formula & space group & functional & shear modulus [GPa] & Young's modulus E [GPa] & measured \\
\hline
Ca3N2 & R-3c & r²SCAN & 41 & 105 & - \\
Ti3C2O2 & R-3m & r²SCAN & 67 & 164 & - \\
Mg2RuPtIn2 & P42/nnm & r²SCAN & 52 & 133 & - \\
Mg2HgIn2SnGe2P8 & P-4 & r²SCAN & 34 & 88 & - \\
NaZnMoO4(OH) & Pnma & r2SCAN+rVV10 & 24 & 65 & - \\
Ni3Ga5Ge & P3m1 & r²SCAN & 43 & 115 & - \\
Pt2BeGa2 & P-3m1 & PBEsol & 50 & 136 & - \\
AgPdAl2O4 & R-3m & r²SCAN & 74 & 196 & - \\
Mg3B5C & P-6m2 & PBEsol & 125 & 298 & - \\
B1 VC & - & r²SCAN & 229 & 555 & shear modulus = 157 GPa (298 K), Young's modulus = 430 GPa (polycrystal, ultrasonic) \\
AgIn2SbTe2 & I-4m2 & r2SCAN+rVV10 & 16 & 43 & - \\
SrCo2Al9 & I41/amd & r²SCAN & 62 & 154 & - \\
KMo3Te3 & P63/m & r2SCAN+rVV10 & 23 & 56 & - \\
Ti2SnO6 & C2/c & r²SCAN & 90 & 236 & - \\
K3TeSeSBr & Pm & r²SCAN & 6 & 15 & - \\
NaAgCu2O4 & C2/m & r2SCAN+U & 26 & 69 & - \\